Computed values

Q: What does HSEsol give for Rb$_{2}$CuP$_{3}$S$_{9}$ in #4?
A: The calculated VBM–CBM gap is 3.26 eV.

Q: What does G0W0 with spin-orbit coupling give for Ba2Mg3As2Te2 in P2/m?
A: The calculated VBM–CBM gap is 2.42 eV.

Q: What does r2SCAN give for SrPtGe in Pnma (no spin)?
A: The calculated VBM–CBM gap is 0.00 eV.

Task: estimate the HSE06 result for Ba5P4 in Cmce.
Answer: calculated VBM–CBM gap 1.53 eV

Task: estimate the r2SCAN result for Li$_{4}$Ca$_{3}$Si$_{2}$N$_{6}$ in #12.
Answer: calculated VBM–CBM gap 2.98 eV

Q: What does HSE06 give for MgHg(SeO$_{3}$)$_{2}$ in #14?
A: The calculated VBM–CBM gap is 4.49 eV.

Task: estimate the r2SCAN result for Cs$_{4}$Pb$_{9}$ in #107.
Answer: calculated VBM–CBM gap 1.40 eV

Q: What does r2SCAN give for LaScSe$_{3}$ in #62?
A: The calculated VBM–CBM gap is 0.25 eV.

Task: estimate the HSEsol result for BeGaBS4 in I-4.
Answer: calculated VBM–CBM gap 3.15 eV

Q: What does DD-r²SCANH with spin-orbit coupling give for Lu$_{2}$TeO$_{6}$ in #19?
A: The calculated VBM–CBM gap is 6.42 eV.

Q: What does HSE06 give for NiSnO$_{2}$(OH)$_{2}$ in #4?
A: The calculated VBM–CBM gap is 3.36 eV.

Task: estimate the r2SCAN result for MgAlCrO$_{4}$ spinel in #74.
Answer: calculated VBM–CBM gap 3.18 eV

Task: estimate the HSE06 result for KMg4Sb3 in R-3m.
Answer: calculated VBM–CBM gap 1.19 eV

Task: estimate the HSE06 result for SrLa$_{2}$O$_{3}$(O$_{2}$) in #194.
Answer: calculated VBM–CBM gap 4.90 eV

Q: What does r2SCAN give for LaFe5O12 in P-31m?
A: The calculated VBM–CBM gap is 0.18 eV.

Q: What does HSE06 give for Li$_{2}$CrO$_{4}$ in #122?
A: The calculated VBM–CBM gap is 4.09 eV.

Task: estimate the DD-r²SCANH with spin-orbit coupling result for GaTaO4 in C2/m.
Answer: calculated VBM–CBM gap 6.95 eV
As measured, GaTaO4 (P2/c) has a band gap of 4.61 eV (powder, diffuse reflectance).

Q: What does LDA give for KInBi$_{2}$ in #139?
A: The calculated VBM–CBM gap is 0.00 eV.

Q: What does r2SCAN give for YNiCuSi2 in I-4m2?
A: The calculated VBM–CBM gap is 0.00 eV.

Q: What does HSE06 give for PbMg2I6 in R-3?
A: The calculated VBM–CBM gap is 3.90 eV.

Task: estimate the r²SCAN+rVV10 result for Ba$_{6}$Pb$_{2}$AsH in #225.
Answer: calculated VBM–CBM gap 0.00 eV

Task: estimate the r²SCAN+rVV10 result for CaTl$_{2}$As$_{2}$ in #166.
Answer: calculated VBM–CBM gap 0.00 eV

Q: What does HSE06 give for UO$_{3}$ in #10?
A: The calculated VBM–CBM gap is 3.57 eV.
Experiment gives UO3 (phase not stated) a band gap of 2.3 eV.

Q: What does HSE06 give for stibnite Sb$_{2}$S$_{3}$ in #62?
A: The calculated VBM–CBM gap is 1.82 eV.
Experiment gives it a band gap of 1.72 eV (orthorhombic, 298 K, direct).